Calculated properties

Task: estimate the HSE06 result for Ba9Sc2Hf6O23F2 (I4/mmm).
Answer: theoretical least direct gap 5.36 eV

Q: What does HSE06 give for Sn3O2Br2 (P2_1/m)?
A: The theoretical least direct gap is 0.92 eV and the theoretical band gap with spin-orbit coupling is 0.85 eV.

Task: estimate the HSE06 result for CeMoO4Cl (C2/m).
Answer: theoretical least direct gap 2.71 eV

Q: What does r²SCAN give for AgCuF3 (Pnma)?
A: The theoretical least direct gap is 1.41 eV.

Q: What does HSE06 give for Pb2As2O7 (C2/m)?
A: The theoretical least direct gap is 3.66 eV.

Q: What does r²SCAN give for RbSbTeO6 (P-31c)?
A: The theoretical least direct gap is 3.66 eV.

Q: What does HSE06 give for K2Sb4O11 (R-3c)?
A: The theoretical least direct gap is 2.49 eV.

Task: estimate the HSE06 result for K2HgSiO4 (I-4).
Answer: theoretical least direct gap 3.83 eV and theoretical band gap with spin-orbit coupling 3.23 eV

Q: What does HSE06 give for TlInTeO6 (P4_2nm)?
A: The theoretical least direct gap is 1.67 eV and the theoretical band gap with spin-orbit coupling is 1.59 eV.

Q: What does HSE06 give for Ga2AlSe2S2 (Pnnm)?
A: The theoretical least direct gap is 2.51 eV.

Q: What does HSE06 give for Gd3Al4SiO11N (F222)?
A: The theoretical least direct gap is 3.85 eV and the theoretical band gap with spin-orbit coupling is 3.85 eV.

Task: estimate the HSE06 result for BiTa7O19 (P-6c2).
Answer: theoretical least direct gap 4.52 eV

Task: estimate the HSE06 result for SF6 (P-3m1).
Answer: theoretical least direct gap 9.19 eV

Q: What does HSE06 give for Nb6Si2O11 (C2/m)?
A: The theoretical least direct gap is 0.39 eV.

Q: What does r²SCAN give for Ac2MgSiN4 (P2_1/m)?
A: The theoretical least direct gap is 1.85 eV and the theoretical band gap with spin-orbit coupling is 1.70 eV.

Q: What does HSE06 give for ZnInS2 (P-3m1)?
A: The theoretical least direct gap is 2.19 eV.

Q: What does HSE06 give for CaSF (Cmce)?
A: The theoretical least direct gap is 3.26 eV.

Q: What does HSE06 give for MoSi2P4 (R3m)?
A: The theoretical least direct gap is 1.18 eV and the theoretical band gap with spin-orbit coupling is 1.07 eV.

Q: What does HSE06 give for BiAlCl4 (R3)?
A: The theoretical least direct gap is 2.61 eV and the theoretical band gap with spin-orbit coupling is 1.71 eV.

Q: What does HSE06 give for La6Sc4Ga3Al2BO24 (I-4)?
A: The theoretical least direct gap is 4.64 eV, the theoretical band gap with spin-orbit coupling is 4.61 eV, the density is 5.44 g/cm³ and the energy above competing phases is 48 meV/atom.

Task: estimate the HSE06 result for B-Ta2O5.
Answer: theoretical least direct gap 4.92 eV, density 8.73 g/cm³ and energy above competing phases 9 meV/atom
In experiments on Ta2O5 (Amm2), the band gap is 4.0 eV (powder, diffuse reflectance). In experiments on Ta2O5 (α, tetragonal), the density is 8.37 g/cm³.

Q: What does HSE06 give for CsYZnTe3 (Cmcm)?
A: The theoretical least direct gap is 2.14 eV.

Q: What does HSE06 give for RaSe3S4 (P3)?
A: The theoretical least direct gap is 2.22 eV.

Q: What does HSE06 give for Y3ScO6 (Ia-3)?
A: The theoretical least direct gap is 5.37 eV.

Q: What does HSE06 give for BaAc2O4 (R-3m)?
A: The theoretical least direct gap is 4.58 eV.

Task: estimate the HSE06 result for Ge4Te3Se4 (P-3).
Answer: theoretical least direct gap 0.74 eV and theoretical band gap with spin-orbit coupling 0.66 eV

Q: What does HSE06 give for Zn2Ta2NF11 (Fmmm) (spin-unpolarized)?
A: The theoretical least direct gap is 5.09 eV and the density is 4.70 g/cm³.

Q: What does HSE06 give for KAl7Si2F30 (P-3)?
A: The theoretical least direct gap is 9.49 eV.

Task: estimate the HSE06 result for KGdSnO4 (P-42_1m).
Answer: theoretical least direct gap 3.77 eV

Task: estimate the HSE06 result for Bi2W4SeS7Cl6 (P3).
Answer: theoretical least direct gap 2.05 eV

Q: What does HSE06 give for LiAgSiS3 (P21/c)?
A: The theoretical least direct gap is 3.90 eV.

Task: estimate the HSE06 result for wurtzite-derived CdGeN2.
Answer: theoretical least direct gap 2.24 eV and theoretical band gap with spin-orbit coupling 2.24 eV